DFT results

Hf (Fmm2)
functional: r²SCAN
V/N: 22.4 Å³ per atom
expt.: Hf (P63/mmc): volume 22.35 Å³/atom (diffraction)

KY(TeO3)2 (Pnma)
functional: r²SCAN
V/N: 17.6 Å³ per atom
expt.: volume 17.39 Å³/atom (298 K, diffraction)